Within B3LYP, Fe2CoGa in F-43m is found to have a Fe spin moment of 2.99 Bohr magnetons and a Co spin moment of 1.75 Bohr magnetons. CuAl2-type FeGe2 was studied in r2SCAN+D4, where its Fe spin moment equals 2.04 Bohr magnetons. As measured, it has an ordered moment of 1.2 μB (tetragonal Al2Cu type, for Fe). barringerite (Fe2P) was studied in r2SCAN0, where its Fe spin moment equals 3.23 Bohr magnetons. In the lab, it shows an ordered moment of 2.2 μB (for Fe, the largest, at the site with five P neighbours, by neutron diffraction). Fe2GeO4 in Fd-3m was studied in rev-vdW-DF2, where its Fe spin moment equals 3.40 Bohr magnetons. In experiments on Fe2GeO4 (Fd-3m), the ordered moment is 3 μB (for Fe, give or take 0.1, in a non-coplanar order with six propagation vectors, by neutron diffraction, on a single crystal). LaFe4Sb12 in Im-3 was studied in r2SCAN+rVV10, where its Fe spin moment equals 1.04 Bohr magnetons. Within r2SCAN with its own U and V, naquite (FeSi) (on the r2SCAN structure) (remark: with U alone) is found to have a Fe spin moment of 2.47 Bohr magnetons. Within AM05, Fe2VSn in Fm-3m is found to have a Fe spin moment of 1.18 Bohr magnetons and a V spin moment of 0.00 Bohr magnetons. Within PBE+D3, orthorhombic PbFeO(BO3) in Pnma, No. 62 (remark: D3 may have made this false) is found to have a Fe spin moment of 3.44 Bohr magnetons. orthorhombic LaFeO3 (on the r2SCAN+U structure) was studied in r2SCAN with its own U and V, where its Fe spin moment equals 4.00 Bohr magnetons. As measured, it has an ordered moment of 4.6 μB (for Fe). bcc Fe in Im-3m, No. 229 was studied in r2SCANh, where its Fe spin moment equals 3.02 Bohr magnetons. Measurements on Fe (Im-3m) find an ordered moment of 2.2 μB (for Fe, polarized neutron diffraction). Within r2SCAN+D4, B20 FeGe in P213 is found to have a Fe spin moment of 1.98 Bohr magnetons. Experimentally, FeGe (P213) has an ordered moment of 1 μB (for Fe). Within r2SCAN+U, mullite-type Bi2Fe4O9 is found to have a Fe spin moment of 3.95 Bohr magnetons and an O spin moment of 0.18 Bohr magnetons. Experimentally, it has an ordered moment of 3.73 μB (single crystal, for Fe, 15 K, single-crystal neutron diffraction). Within B3LYP, cubic Fe2MnGa in Fm-3m, No. 225 is found to have a Fe spin moment of 2.97 Bohr magnetons and a Mn spin moment of 3.95 Bohr magnetons. Within r2SCAN, hexagonal Fe2BP3O12 in P63/m, No. 176 is found to have a Fe spin moment of 3.91 Bohr magnetons. L10 FePt was studied in BEEF-vdW, where its Fe spin moment equals 3.07 Bohr magnetons and its Pt spin moment equals 0.41 Bohr magnetons. Experiment gives it an ordered moment of 2.8 μB (for Fe, by neutron diffraction, on a bulk sample). FeBr2 in P-3m1 was studied in r2SCANh, where its Fe spin moment equals 3.62 Bohr magnetons. When it is measured, the ordered moment is 4.2 μB (for Fe, 4.2 K).